DFT results

Formula	Symmetry	Case	Method	Remark	Result	measured
4H-SiC	P63mc	(10-10) surface, 10.7 Å film, hydrogen-capped	DFT-PBE	-	CBM depth below vacuum 2.4 eV	-
In4CuAg	I422	-	MACE-MPA-0 (machine-learned potential)	without LO-TO splitting	highest Γ-point phonon frequency 160 cm-1	-
β-Ga2Se3(010) slab	Cc	12.0 Å thick layer	DFT-PBE	-	IP 5.5 eV	-
GeSc2Se3S	Imm2	-	DFT-PBE	-	crystal density 4.418 g/cm3; mean nearest-neighbour distance 2.645 Å; lattice parameter a 5.434 Å; length of lattice vector b 5.454 Å; c-axis length 10.95 Å; average distance between Se and its 4 nearest neighbours 2.727 Å	-
Ga3AlAs4	Cm	Ge substituting for Al (site 1 of 2), 1 in 4	DFT-PBE	-	calculated maximum bandgap in the neighbourhood of the Fermi energy 0.363 eV; calculated ε(lowest unoccupied) − ε(highest occupied) 0.000 eV	Ga0.75Al0.25As (alloy, F-43m): band gap = 1.81 eV (film, 300 K, direct, reflectivity)
GaInTe5	I-4	-	DFT-PBEsol	-	hole eff. mass (directional harmonic avg.) 0.294 m_e; GH 17.05 GPa; Hill Young's modulus EH 40.21 GPa; maximum zone-centre vibrational frequency of the computational cell 207.6 cm-1; mixing enthalpy with respect to I4/m Ga2Te5 and I4/m In2Te5 4.784 meV atom⁻¹; Hill-averaged Poisson ratio 0.179	-
Zn2CdS3	P3m1	neutral vacancy on the Zn sublattice (V_Zn) (site 2 of 4), 36-atom cell, μi = μi(pure element)	DFT-PBEsol	doubtful: it includes the strain energy of another functional's geometry	defect formation energy 4.3 eV	-
Ti2ZrHfO8	P1	-	r²SCANh	doubtful: it includes the strain energy of another functional's geometry	mixing enthalpy with respect to P21 HfTiO4 and P21 ZrTiO4 0.397 meV atom⁻¹	-
In2PAs(11-20) slab	R-3m	5.9 Å thick layer	PET-OMat-S (machine-learned potential)	-	surface energy per unit area 0.5 J/m²	-
TiPdSi2	Pmn21	(100) surface, 3.9 Å film	MACE-MPA-0 (machine-learned potential)	-	surface energy per unit area 1.2 J/m²	-
NbHfCN	R3m	neutral vacancy on the Hf sublattice (V_Hf), 28-atom cell, μi = μi(pure element)	LAK	doubtful: it includes the strain energy of another functional's geometry	defect formation energy 3.3 eV	-
α-SnSe	Pnma	sheet, 3 layers	DFT-PBE	-	CBM depth below vacuum 3.6 eV	SnSe (orthorhombic (GeS-type, Pnma)): electron affinity = 4.03 eV ((100) face, photoemission plus optical absorption)
CaH12O6I2	P321	substitutional S impurity at the I site (S_I), 1/4 substitution	vdW-DF-C09	-	total spin moment ms of the cell 1 Bohr magnetons; highest spin moment of any atom 0.651 Bohr magnetons	-
Ga2PAs(11-20) slab	P3m1	5.9 Å thick layer	DFT-PBEsol	-	surface energy per unit area 0.7 J/m²	-
GeSb2STe3	R3m	sheet, 1 layer	DFT (LDA)	doubtful	IP 4.7 eV	-
Au	Fm-3m	-	DFT-PBE	-	electronic density of states near the Fermi level (within about 0.4 eV) 0.312 states/eV per atom; direction-averaged ωp 8.753 eV; orientationally averaged ρλ figure of merit 8.640 10⁻¹⁶ Ω m²	plasma energy = 8.7 eV